DFT results

Within DFT-PBEsol, LaLuAl2O6 (Imm2, No. 44) ((100) in-plane biaxial strain of -1.5%) is found to have a mean atomic volume of 10.2 Å^3/atom.
Within DFT-PBE, YCuOS (Pmm2, No. 25) (remark: without LO-TO splitting) is found to have a highest Γ-point phonon frequency of 455 1/cm.
CoPtGeSi (Pmn21) was studied in AM05, where its mean density of states in a window of roughly ±0.2 eV centred on E_F equals 0.235 states/eV per atom.
SnZn3O4 (Imm2, No. 44) was studied in DFT-r2SCAN, where its hole conductivity effective mass (directional harmonic mean) equals 0.833 m_0.
Within DFT (LDA), alpha-GeSe (Pnma, No. 62) ((100) in-plane biaxial strain of -1%) is found to have a mean atomic volume of 21.4 Å^3/atom. In experiments on unstrained GeSe (Pnma), the volume is 22.91 Å³/atom (diffraction).
Within DFT-PBEsol, a 2D sheet of WTe2 is found to have a CBM depth below vacuum of 3.53 eV.
Within DFT-PBE, RbLuSe2 (R-3m, No. 166) (sheared by +2.25% between the [11-20] and [1-100] axes) is found to have a lowest zone-center optical phonon frequency (negative if imaginary) of 61.77 1/cm.
Within SevenNet-l3i5 (machine-learned potential), ScYAl2O6 (P-3m1, No. 164) ((11-20) in-plane biaxial strain of -0.8%) is found to have a strain energy E_s of 1.220 meV atom⁻¹ and a ⟨σ_∥⟩ (tension positive) of -2.154 GPa.